Simulation summary

Cs2HfS3 in P21/m, -2.25% uniaxial strain along [001] / HSE06@PBE / computed energy gap: 2.5 eV
CO2 in P3221, at 9 GPa / HSE06@PBE / computed energy gap: 8.7 eV
NaCuH2S2 in Pccm / r2SCAN meta-GGA / longest S–X distance (X = first-shell neighbor): 1.353 Å
Y2PtSnO6 in R-3, in the unit cell of La2PtSnO6 / DFT-LDA / D(E) averaged from about 0.2 eV below to about 0.2 eV above E_F: 0.645 states/eV per atom
CsCl-type LiAg / DFT (PBEsol) / D(E) averaged from about 0.2 eV below to about 0.2 eV above E_F: 0.293 states/eV per atom / G_H: 14.93 GPa / Young's modulus E in the Hill approximation: 40.73 GPa / C11: 54.28 GPa / C12: 47.68 GPa / C44: 35.50 GPa
Ti4CN in P2/c / DFT (PBE) / E_f: -1.0 eV/atom
ordered Ga0.75Al0.25N in R-3m, -0.75% (0001) biaxial strain / DFT (PBE) / harmonic average of the effective mass of holes over crystal directions: 0.724 m0 / strain energy: 2.259 meV/atom / avg. in-plane stress (+ = tension): -4.461 GPa
Ta3NiSi4 in Pm, -3% biaxial strain in the (001) plane / DFT (PBEsol) (remark: doubtful: the average over energy may be far from the value at the Fermi level itself, and can even change the other way) / D(E) averaged from about 0.2 eV below to about 0.2 eV above E_F: 0.383 states/eV per atom
marcasite-type OsP2, -1% [100] uniaxial strain / GW (G0W0@PBE) (remark: doubtful: the step to a band edge, which was taken from another method's bands, may not hold here) / computed energy gap: 1.0 eV; vs observed: OsP2 (Pnnm): optical gap = 1.2 eV (at 300 K, by optical reflectance, on a polycrystal)
rock-salt CdTe in Fm-3m / SevenNet-0 (machine-learned potential) / energy relative to zinc blende: 172.2 meV/atom
YVAl6 in Cmmm, ordering with Amm2 symmetry, 80% of pairs unlike / DFT (PBE) (remark: doubtful: it includes the strain energy of another functional's geometry) / energy per atom referenced to the I4mm atomic arrangement: 24.72 meV/atom
ordered Cd0.25Zn0.75Te in P-43m / r2SCAN+D3(BJ) / G_H: 21.43 GPa / Young's modulus E in the Hill approximation: 56.16 GPa / C11: 67.65 GPa / C12: 40.26 GPa / C44: 28.93 GPa